First-principles data

r2SCAN gives Mn5Ir (space group Cmmm) a volume of 14.1 Å3/atom.

r2SCAN+rVV10 gives BaAs2P (space group C2/m) a bulk modulus of 45 GPa.

r2SCAN gives Mg2Sn2As3P (space group C2) an electronic part of the relative permittivity at the r²SCAN level of 9.22.

r2SCAN+rVV10 predicts that CdAlBiTe (space group R3m) has a volume of 33.1 Å3/atom.

r2SCAN gives a neutral V_N center in Y3Ti5N8 (space group R-3m) (in the nitrogen-rich limit) a formation energy of 3.22 eV.

r2SCAN predicts that β-dirubidium carbonate has a formation energy per atom of -1.88 eV atom⁻¹. In the lab, Rb2CO3 (P21/c) shows a formation enthalpy of -1136 kJ/mol (298 K).

r2SCAN gives Sr2InNbO6 (space group I4/m) a volume of 13.4 Å3/atom. In experiments on Sr2InNbO6 (P21/c), the volume is 13.35 Å³/atom (diffraction).

r2SCAN+rVV10 gives cubic perovskite strontium ferrate(IV) (space group Pm-3m) a volumetric mass density of 5.72 g/cm³, a ΔE vs. competing phases of -19 meV atom⁻¹, a cohesion energy of 5.44 eV atom⁻¹ and a total density of states (TDOS) at EF of 0.18 per eV per atom. As measured, SrFeO3 (Pm-3m) has a density of 5.488 g/cm³ (perovskite, from unit-cell volume).